Simulation summary

* GaBPSb (Pmm2, no. 25): LDA average volume per atom 18.2 A^3/atom
* Pb3ZrTi2O9 (P4mm, no. 99): PBE average volume per atom 14.4 A^3/atom
* Cs2AgYBr6 (Fm-3m, no. 225): r2SCAN+SOC average volume per atom 35.7 A^3/atom
* Sn2ZnO3 (C2/m, no. 12): r²SCAN average volume per atom 16.2 A^3/atom
* LiCaMg2 (P4/mmm, no. 123), (001) plane strained biaxially by +3.6%: PBEsol average volume per atom 26.2 A^3/atom
* ZrHf3Si8 (Amm2, no. 38): PBEsol average volume per atom 16.1 A^3/atom
* YFe4Sn4Ge2 (I-42m, no. 121): PBE average volume per atom 18.0 A^3/atom
* Pd2TeSe3 (P2_1, no. 4), (010) plane strained biaxially by -0.75%: MACE-MPA-0 (machine-learned potential) average volume per atom 21.5 A^3/atom
* BaSr2Ti3O9 (P-3m1), -1% biaxial strain in the (11-20) plane: rigid-ion Morse (force field) average volume per atom 12.2 A^3/atom
* Mn3AgO6 (Cc, no. 9): PBE+U average volume per atom 13.8 A^3/atom
* Pb2LaNbO6 (Fm-3m): PBEsol average volume per atom 15.8 A^3/atom
* CdPbSe2 (R-3m, no. 166): PBE average volume per atom 26.5 A^3/atom
* β-TeO3, at p = 5 GPa: r2SCAN+rVV10 average volume per atom 10.9 A^3/atom; vs expt.: TeO3 (R-3c) at ambient pressure: volume 11.35 Å³/atom (diffraction)
* SnF4 (I4/mmm, no. 139), (001) plane strained biaxially by +1.6%: rev-vdW-DF2 average volume per atom 13.8 A^3/atom; vs expt.: unstrained SnF4 (I4/mmm): volume 13.01 Å³/atom (diffraction)
* SrMn2BiO6 (I4mm, no. 107), -1.2% strain applied along the [100] axis: MACE-MPA-0 (machine-learned potential) average volume per atom 12.3 A^3/atom
* LiF (Fm-3m), -1% uniaxial strain along [001]: PBEsol average volume per atom 8.0 A^3/atom; vs expt.: unstrained LiF (Fm-3m): volume 8.17 Å³/atom (diffraction)